Calculated properties

Q: What does r2SCAN meta-GGA give for ordered Na0.5Li0.5AuPbTe2 (P2, no. 3)?
A: The mean electronic relative permittivity is 10.45 and the long-wavelength refractive index (mean over directions) is 3.232.

Q: What does MACE-MPA-0+D3(BJ) (machine-learned potential) give for Au2 Br1 Cs3 (Immm, no. 71) (remark: without LO-TO splitting)?
A: The top optical phonon is 90 cm⁻¹.

Task: estimate the HSE06 hybrid DFT result for Mg2Zn3STe4 (R3m).
Answer: calculated smallest direct gap 1.608 eV and hole mass (harmonic mean over directions) 0.332 m_e

Q: What does rVV10 give for Ge1 S3 Sb1 (R3m, no. 160)?
A: The bulk modulus is 41 GPa.

Q: What does PET-OMat-S (machine-learned potential) give for ordered MgSe0.8Te0.2 (R3m, no. 160)?
A: The volume is 28.4 Å³ per atom.

Q: What does r2SCAN meta-GGA give for HgZn3Se2Te2 (R3m)?
A: The lattice constant a is 4.237 Å, the lattice constant c is 42.02 Å, the density is 6.176 g/cm³, the mean distance to the nearest neighbour is 2.553 Å, the shortest distance from Se to its first shell of neighbours is 2.450 Å and the longest distance from Se to its first shell of neighbours is 2.635 Å.

Task: estimate the rVV10 result for Te2Se (P63mc) (+3% uniaxial strain along [1-100], other dimensions held).
Answer: lowest optical phonon at the zone centre (negative if imaginary) 20.10 cm⁻¹

Q: What does PET-OMat-S (machine-learned potential) give for Ca2 Li1 Rh3 (R-3m, no. 166)?
A: The shear modulus (Hill average) is 30.08 GPa, the Young's modulus (Hill average) is 80.44 GPa, the elastic constant C11 is 151.7 GPa, the elastic constant C12 is 92.74 GPa, the elastic constant C13 is 36.05 GPa and the elastic constant C33 is 126.3 GPa.

Q: What does r2SCAN meta-GGA give for MgCdHgS3 (Imm2)?
A: The mean electronic relative permittivity is 5.618 and the long-wavelength refractive index (mean over directions) is 2.370.

Q: What does DFT-LDA give for Al5 Ni4 Pt1 (P4/mmm, no. 123)?
A: The density of states within about 0.2 eV of the Fermi level is 0.392 states/eV per atom.

Task: estimate the r2SCAN+SOC result for ordered BaZn0.75Cd0.25Sn (Imm2, no. 44) (remark: doubtful: it includes the strain energy of another functional's geometry).
Answer: energy of formation -0.64 eV per atom

Q: What does PET-OMAD-S (machine-learned potential) give for Cs2 H6 Pd1 (Fm-3m, no. 225)?
A: The bulk modulus is 13 GPa.

Task: estimate the DFT (PBEsol) result for ordered Mg0.125Cd0.875S (P3m1, no. 156).
Answer: elastic constant C13 44.68 GPa, elastic constant C33 93.57 GPa, elastic constant C44 15.11 GPa, Poisson's ratio (Hill average) 0.370, longitudinal speed of sound in a polycrystal 4.296 km/s and transverse speed of sound in a polycrystal 1.952 km/s

Q: What does HSE06 hybrid DFT give for Au1 C2 Cs1 (P4_2/mmc, no. 131) (remark: doubtful: it includes the strain energy of another functional's geometry)?
A: The energy of formation is 0.14 eV per atom.

Q: What does DFT (PBEsol) give for Ca1 Ru1 S6 Sr2 (I4/m, no. 87)?
A: The shear modulus (Hill average) is 20.72 GPa, the Young's modulus (Hill average) is 56.63 GPa, the elastic constant C11 is 113.6 GPa, the elastic constant C12 is 82.26 GPa, the elastic constant C13 is 29.56 GPa and the elastic constant C33 is 130.3 GPa.

Task: estimate the r2SCAN+rVV10 result for Hf2 N6 Ti3 V1 (P-3m1, no. 164).
Answer: volume 10.0 Å³ per atom

Q: What does rVV10 give for In2SnCl2Br2 (C2/m)?
A: The shear modulus (Hill average) is 4.64 GPa, the Young's modulus (Hill average) is 13.05 GPa, the Poisson's ratio (Hill average) is 0.407, the longitudinal speed of sound in a polycrystal is 2.647 km/s and the transverse speed of sound in a polycrystal is 1.049 km/s.

Q: What does DFT-LDA give for Nb2 O12 Sc5 (C2/m, no. 12) (-1.5% biaxial strain in the (100) plane)?
A: The density of states within about 0.4 eV of the Fermi level is 0.058 states/eV per atom.

Q: What does HSE06 hybrid DFT give for Mg2Cd2Hg2TeS5 (C2) (+1.5% uniaxial strain along [010])?
A: The calculated band gap is 1.58 eV.

Q: What does DFT (PBEsol) give for In2 S2 Se1 (Imm2, no. 44) (remark: without LO-TO splitting)?
A: The top optical phonon is 293 cm⁻¹.

Task: estimate the optB88-vdW result for K2TiO3 (Imm2).
Answer: volume 15.4 Å³ per atom

Task: estimate the SevenNet-0 (machine-learned potential) result for CdPbSe2 (P4/mmm).
Answer: volume 27.0 Å³ per atom

Task: estimate the HSE06 hybrid DFT result for ordered NaGaS1.5Se0.5 (C2, no. 5).
Answer: calculated smallest direct gap 3.526 eV

Task: estimate the HSE06 hybrid DFT result for Ag2 Ru1 Sc3 (P4/mmm, no. 123) (+2% uniaxial strain along [001]).
Answer: density of states within about 0.2 eV of the Fermi level 0.521 states/eV per atom, energy relative to the unstrained cell 2.218 meV/atom and uniaxial stress, positive in tension 1.987 GPa

Task: estimate the DFT (PBEsol) result for Ba1 O9 Sc4 Sr2 (R-3m, no. 166).
Answer: hole mass (harmonic mean over directions) 1.256 m_e, shear modulus (Hill average) 57.47 GPa, Young's modulus (Hill average) 150.0 GPa, elastic constant C11 232.9 GPa, elastic constant C12 81.33 GPa and elastic constant C13 59.07 GPa

Task: estimate the r2SCAN meta-GGA result for ordered Ba2Si0.5Ge0.5O2Se2 (Pm, no. 6).
Answer: static permittivity 11.7

Q: What does PET-MAD-S 1.6 (machine-learned potential) give for K1 Rh1 Te2 (R-3m, no. 166) (remark: without LO-TO splitting)?
A: The top optical phonon is 202 cm⁻¹.

In experiments on unstrained CoGa (Pm-3m), the volume is 11.98 Å³/atom (diffraction).
Task: estimate the DFT (PBEsol) result for B2 CoGa (Pm-3m) (+1% biaxial strain in the (111) plane).
Answer: volume 11.6 Å³ per atom

Q: What does PBE0 give for Ge1 Si4 Sn1 (I-4m2, no. 119) (+1.2% shear strain between [110] and [001])?
A: The calculated band gap is 1.52 eV.

Task: estimate the DFT (PBEsol) result for Ca6 S1 Se4 Te1 (C2/m, no. 12).
Answer: volume 25.7 Å³ per atom

Q: What does DFT (PBEsol) give for C1 Rh1 V2 (R-3m, no. 166)?
A: The resistivity times mean free path, ρλ (mean over directions) is 7.251 10⁻¹⁶ Ω m², the resistivity times mean free path, ρλ (in the basal plane) is 5.576 10⁻¹⁶ Ω m², the resistivity times mean free path, ρλ (along c) is 18.17 10⁻¹⁶ Ω m², the Poisson's ratio (Hill average) is 0.298, the longitudinal speed of sound in a polycrystal is 7.258 km/s and the transverse speed of sound in a polycrystal is 3.892 km/s.

Task: estimate the HSE06 hybrid DFT result for ordered Cd0.5Zn0.5S (P-4m2, no. 115) (+1.6% uniaxial strain along [001]).
Answer: calculated band gap 2.33 eV